First-principles data

According to hybrid DFT (HSE06), sarcopside-type Ni3P2O8 has a calculated band gap Eg of 4.96 eV. When it is measured, the band gap is 4.74 eV (powder, diffuse reflectance).
According to rVV10, ZrPtS4 (C2/m) (-0.8% [001] uniaxial strain) has a calculated band gap Eg of 0.40 eV.
According to SCAN, Al6N5P (P3m1) has a calculated band gap Eg of 0.00 eV.
At the HSE03 level, ordered Ba0.5Sr0.5HfO3 (Fm-3m) (using the BaSrTi2O6 cell parameters) shows a calculated band gap Eg of 5.18 eV.
According to rSCAN, ordered Hf1.5Zr0.5NbN3 (P3m1) ((0001) biaxial strain, ε = -3%) has a calculated band gap Eg of 0.00 eV.
At the PBE0 level, ScInAl2Se6 (R3) shows a calculated band gap Eg of 2.81 eV.
At the DFT (PBEsol) level, Ba2SrZr3O9 (P4/mmm) shows a calculated band gap Eg of 3.18 eV.
At the r2SCAN+rVV10 level, LiCrSi2O6 (C2/c) (no spin) shows a calculated band gap Eg of 0.00 eV.
According to r2SCAN+D3(BJ), BiSbSe3 (R3m) has a calculated band gap Eg of 0.32 eV.
At the HSE06@PBE level, YH2F (P4/mmm) shows a calculated band gap Eg of 3.76 eV.
At the WC level, ordered AgGa0.5Al0.5S2 (I-4) shows a calculated band gap Eg of 1.49 eV.
At the DFT-LDA level, HfVO4 (Pc) (without spin polarization) shows a calculated band gap Eg of 0.00 eV.
At the WC level, LiMgH2 (P4/mmm) shows a calculated band gap Eg of 0.00 eV.
According to SCAN, Zn4Ta2O9 (P-3c1) has a calculated band gap Eg of 3.45 eV.
According to HSE06@PBE, ordered Ge0.5Si2.5N4 (I-4) has a calculated band gap Eg of 5.06 eV.
At the DFT (PBE) level, AgCuO (Cmme) shows a calculated band gap Eg of 0.32 eV.
At the rSCAN level, Ta3Ti2WN6 (P3) shows a calculated band gap Eg of 0.00 eV.
According to GW (G0W0@PBE), cubic zirconium(IV) oxide has a calculated band gap Eg of 4.78 eV. Experimentally, it has a band gap of 5.8 eV (cubic fluorite, indirect).
According to LAK, delafossite copper aluminum dioxide (R-3m) has a calculated band gap Eg of 2.42 eV.
At the DFT (r2SCAN) level, an atomically thin sheet of GaBCO shows a calculated band gap Eg of 1.80 eV.
According to PBE+D3(BJ), CdSnO2 (P4mm) (using the MgSnO2 cell parameters) has a calculated band gap Eg of 0.42 eV.
At the PBE+D3(BJ) level, MgSnO2 (Imma) (at 8 GPa) shows a calculated band gap Eg of 0.81 eV.
At the vdW-DF level, ordered GaSb0.5As0.5 (Pmm2) ((001) biaxial strain, ε = -1%) shows a calculated band gap Eg of 0.00 eV. Experiment gives unstrained GaSb0.5As0.5 (alloy, F-43m) a band gap of 0.81 eV.
At the hybrid DFT (HSE06) level, Na2Hf2O5 (P4/mmm) shows a calculated band gap Eg of 3.42 eV.
At the DFT (PBE) level, SnSi2O6 (C222) (+2.4% strain along [010], no Poisson relaxation) shows a calculated band gap Eg of 3.37 eV.
At the hybrid DFT (HSE06) level, hexagonal gallium monophosphide shows a calculated band gap Eg of 2.09 eV. Measurements on GaP (wurtzite, P63mc) find a band gap of 2.13 eV (nanostructure, 4 K).
According to PBE+D3(BJ), SbSBr (antimony sulfide bromide) (Pnma) (+2.4% equibiaxial strain in (100), other strain components zero) has a calculated band gap Eg of 1.62 eV. In the lab, unstrained SbSBr (Pnma) shows a band gap of 2.2 eV (single crystal, photoconductivity spectrum).
According to HSE06@PBE, PbHg3Zn2S6 (P3m1) (remark: doubtful: the step to a band edge, which was taken from another method's bands, may not hold here) has a calculated band gap Eg of 1.05 eV.
At the DFT-LDA level, MgCdSn2O6 (Pmn21) shows a calculated band gap Eg of 1.41 eV.
At the DFT (PBEsol) level, ordered Mg0.5Hg0.5S (P4/mmm) shows a calculated band gap Eg of 0.00 eV.
At the HSEsol level, Pb2TiSnO6 (P4/mmm) shows a calculated band gap Eg of 2.96 eV.
According to DFT (PBEsol), Pr2O3 (dipraseodymium trioxide) (P-3m1) (+1% strain along [0001], no Poisson relaxation) has a calculated band gap Eg of 0.00 eV. Experimentally, unstrained Pr2O3 (P-3m1) has a band gap of 3.9 eV (single crystal, optical absorption edge).